DFT results

TiW₄ (Fmmm) by DFT-PBE -> calculated band gap E_g 0.00 eV
HfMoN2 (P-6m2) by revPBE -> calculated band gap E_g 0.00 eV
GaAlSbBi, (11-20) film, about 9 Å thick (on the ordered crystal's own axes) by HSE06@PBE -> calculated band gap E_g 1.03 eV
high-pressure rhombohedral KO₃Cl, (112̄0)-oriented surface, 14.3 Å thick film by HSE06@PBE -> calculated band gap E_g 6.68 eV; vs observed: bulk KO3Cl (P21/m): band gap = 8.0 eV (reflection and photoemission yield spectra)
GaAlSb₂ (Pmc2₁), (010)-oriented surface, 22.5 Å thick film by DFT-PBEsol -> calculated band gap E_g 0.51 eV
Y2Bi2Se3Te3 (Cm), sheet, 2 layers by DFT (LDA) (remark: doubtful: the gap is so narrow that the bands may be crossed or inverted) -> calculated band gap E_g 0.13 eV
chalcopyrite CdGeAs₂ (I4̄2d), (110)-oriented surface, 4.2 Å thick film by DFT-PBEsol -> calculated band gap E_g 0.96 eV; vs observed: bulk CdGeAs2 (I-42d): band gap = 0.57 eV
Cd₄ZnTe₅ (R3m) by DFT-r2SCAN -> calculated band gap E_g 1.14 eV; vs observed: Cd0.8Zn0.2Te (alloy, F-43m): optical gap = 1.57 eV (300 K, transmission cut-on energy, optical transmission)
PtAl (P4/mmm), (110)-oriented surface, 13.7 Å thick film by AM05 -> calculated band gap E_g 0.00 eV; vs observed: bulk PtAl (P213): band gap = 0 eV (a metal, no gap)
CdI2-type MgBr₂, sheet, 2-layer by PBE+D2 -> calculated band gap E_g 4.69 eV; vs observed: bulk MgBr2 (P-3m1): band gap = 8.2 eV
Ge2AsP, sheet by DFT-HSE06 -> calculated band gap E_g 2.20 eV
rutile (TiO₂), (100)-oriented surface, 9.2 Å thick film by HSEsol -> calculated band gap E_g 3.97 eV; vs observed: bulk TiO2 (rutile, P42/mnm): band gap = 3.0 eV
Zr2SSe2Te (Pm) by PBE+D3(BJ) -> calculated band gap E_g 0.00 eV
K₂ClBr (R3̄m) by DFT-PBEsol -> calculated band gap E_g 4.73 eV
HfO2, (001) film, about 13 Å thick by DFT-PBE -> calculated band gap E_g 3.54 eV
zinc-blende CdSe, (110)-oriented surface, 6.5 Å thick film by PBE0@PBE -> calculated band gap E_g 3.03 eV; vs observed: bulk CdSe (zincblende, F-43m): band gap = 1.7 eV (300 K)
hexagonal diamond Si by GW (G₀W₀@PBE) -> calculated band gap E_g 0.94 eV; vs observed: band gap = 1.2 eV (4-layer polytype, optical transmission)
GeSi₂N₄ (I4̄2d) by DFT-r2SCAN -> calculated band gap E_g 3.77 eV
spinel CuRh2S4 (Fd-3m) by DFT-PBE -> calculated band gap E_g 0.00 eV; vs observed: band gap = 0 eV (a metal, no gap)
CaCdBr₄ (C2/m), sheet, 2-layer by HSEsol -> calculated band gap E_g 4.37 eV
GeSb₂Te₄ (R3m) by LAK (remark: doubtful: the gap is so narrow that the bands may be crossed or inverted) -> calculated band gap E_g 0.07 eV
HfSiO₄ (Cmmm), (010)-oriented surface, 13.0 Å thick film by DFT-PBE -> calculated band gap E_g 1.47 eV; vs observed: bulk HfSiO4 (amorphous): band gap = 6.0 eV
Sb₂Se₃ (Pnma), sheet, 1 monolayer by HSE06@PBE -> calculated band gap E_g 1.36 eV; vs observed: bulk Sb2Se3 (orthorhombic, Pnma): band gap = 1.2 eV
CsKAgInCl₆ (F4̄3m) by DFT-PBEsol -> calculated band gap E_g 0.77 eV
2H-WTe2 (P63/mmc), sheet, 2 layers by DFT-HSE06 -> calculated band gap E_g 1.43 eV; vs observed: WTe2 (6-layer polytype, Pmn21): band gap = 0.03 eV (film, doped, 2 layers, 10 K, ARPES)
MgLiP (P6̄2m), (101̄0)-oriented surface, 22.7 Å thick film by DFT-PBEsol -> calculated band gap E_g 0.26 eV; vs observed: bulk MgLiP (F-43m): band gap = 2.43 eV (optical)
InTe (R3m) by PBE0@PBE -> calculated band gap E_g 1.17 eV; vs observed: InTe (tetragonal TlSe-type, I4/mcm): band gap = 0.4 eV (77 K, scanning tunnelling spectroscopy)
CsK₃Ta₂Cl₁₂ (P4̄m2) by DFT-PBE -> calculated band gap E_g 0.00 eV
SnGeSeTe (Cm), (010)-oriented surface, 10.4 Å thick film by DFT-PBE -> calculated band gap E_g 0.50 eV
MoSiC2 (P3m1), (11-20) surface, 6.2 Å film by DFT-PBEsol -> calculated band gap E_g 0.00 eV
BN (P-6m2) by DFT-r2SCAN -> calculated band gap E_g 4.88 eV; vs observed: optical gap = 6.04 eV (deep-UV cryogenic micro-photoluminescence of the exciton)
CdCl2-type NiCl2 (R-3m), sheet, 3 layers by rev-vdW-DF2 -> calculated band gap E_g 0.87 eV; vs observed: bulk NiCl2 (R-3m): band gap = 4.7 eV (single crystal, 100 K, photoconductivity)